hexagonal La2O3 (P-3m1) (at 4 GPa) was studied in HSE06@PBE, where its theoretical smallest direct gap equals 5.774 eV. Measurements on La2O3 (C-form, Ia-3) find an optical gap of 5.6 eV (film, onset of strong absorption, UV absorption edge). CdTe was studied in PBEsol+D3, where its theoretical band gap equals 0.9 eV. Measurements on CdTe (F-43m) find a band gap of 1.5 eV (zinc blende). half-Heusler LiInGe was studied in DFT-LDA, where its density of states within about 0.2 eV of the Fermi level equals 0.038 states/eV per atom. NbW (Cmme) was studied in DFT (PBEsol), where its volume equals 16 Å³/atom. SnO$_{2}$ (Cc) was studied in DFT (PBE), where its volume equals 23 Å³/atom. Measurements on SnO2 (P42/mnm) find a volume of 11.91 Å³/atom (diffraction). Rh was studied in DFT (PBEsol), where its bulk modulus equals 296 GPa. Measurements on Rh (Fm-3m) find a bulk modulus of 270.4 GPa (measurement temperature between 1 and 300 K). Within DFT (r2SCAN), WHf2CN2 (P3m1, trigonal) is found to have an elastic constant C33 of 764.7 GPa, an elastic constant C44 of 130.1 GPa, a Drude plasma energy (mean over directions) of 3.830 eV, a Drude plasma energy (in the basal plane) of 4.538 eV, a Drude plasma energy (along c) of 1.682 eV and a resistivity times mean free path, ρλ (mean over directions) of 12.30 10⁻¹⁶ Ω m². MoTiN$_{2}$ (P$\bar{6}$m2) was studied in DFT-LDA, where its volume equals 9 Å³/atom. Within hybrid DFT (HSE06), α-Li$_{2}$O (at 4 gigapascals) is found to have a theoretical band gap of 6.7 eV. In the lab, Li2O (Fm-3m) at ambient pressure shows a band gap of 8.0 eV (single crystal). Within GW (G0W0 from PBE), rutile ZnF$_{2}$ is found to have a theoretical band gap of 7.0 eV. Experiment gives ZnF2 (P42/mnm) a band gap of 7.0 eV. Within DFT (PBEsol), MgAl$_{2}$O$_{4}$ spinel (Fd$\bar{3}$m) (-4.5% biaxial strain in (001), no Poisson relaxation) is found to have a mean electron mass of 0.41 m_e. KSnP (P6$_{3}$mc) was studied in PET-OMAD-S+D3(BJ) (machine-learned potential) (remark: without LO-TO splitting), where its top optical phonon equals 314 cm-1. Within revTPSS, InAl$_{2}$P$_{2}$As (I$\bar{4}$m2) (+3% biaxial strain in (001), no Poisson relaxation) is found to have an energy relative to the unstrained cell of 19.52 meV/atom and a mean in-plane stress, positive in tension of 4.388 GPa. Within WC, ZnSe ([001] axis strained uniaxially by -2%) is found to have a hole mass (harmonic mean over directions) of 0.207 m_e, an energy relative to the unstrained cell of 1.547 meV/atom and a uniaxial stress, positive in tension of -1.008 GPa. As measured, unstrained ZnSe (zincblende, F-43m) has a hole mass of 0.6 m_e. Within DFT-LDA, K$_{2}$MgZnF$_{6}$ (Fm$\bar{3}$m) is found to have an energy of formation of -3.1 eV/atom. Within PET-MAD-S 1.6 (machine-learned potential), LiNbO2 (P63/mmc) is found to have a volume of 10 Å³/atom. Experiment gives LiNbO2 (P63/mmc) a volume of 9.66 Å³/atom (diffraction). Na (Im-3m) was studied in DFT-LDA, where its theoretical band gap equals 0.0 eV. Experimentally, Na (Im-3m) has a band gap of 0 eV (bcc, a metal, no gap). InP ([001] axis strained uniaxially by -0.75%) was studied in DFT (PBEsol), where its theoretical band gap equals 0.5 eV. Experimentally, unstrained InP (sphalerite, F-43m) has a band gap of 1.35 eV (at Γ). Within hybrid DFT (HSE06), zinc-blende BeTe is found to have a theoretical smallest direct gap of 4.478 eV. When it is measured, the smallest direct gap is 4.2 eV. Within DFT (PBEsol), VZn$_{3}$ (Pm$\bar{3}$m) (at 8 gigapascals) is found to have a lattice constant a of 3.700 Å, a density of 8.097 g/cm³, a mean distance to the nearest neighbour of 2.617 Å, a shortest distance from V to its first shell of neighbours of 2.617 Å, a longest distance from V to its first shell of neighbours of 2.617 Å and a change in volume of -5.091 %. Measurements on VZn3 (Pm-3m) at ambient pressure find a = 3.848 Å (diffraction). Ti$_{2}$CuAl (P4/mmm) was studied in DFT (PBE), where its density of states within about 0.2 eV of the Fermi level equals 1.225 states/eV per atom and its mean Fermi velocity equals 2.845 10⁵ m/s. AlBP2 (P3m1) (+3% uniaxial strain along [1-100], other dimensions held) was studied in DFT-LDA, where its theoretical band gap equals 0.3 eV. Within DFT (PBEsol), Sr$_{2}$NCl (R$\bar{3}$m) is found to have a shear modulus (Hill average) of 32.10 GPa, a Young's modulus (Hill average) of 80.22 GPa, an elastic constant C11 of 102.6 GPa, an elastic constant C12 of 31.68 GPa and an elastic constant C13 of 29.87 GPa. BAlN$_{2}$ (P$\bar{4}$m2) was studied in GW (G0W0 from PBE), where its theoretical band gap equals 4.5 eV.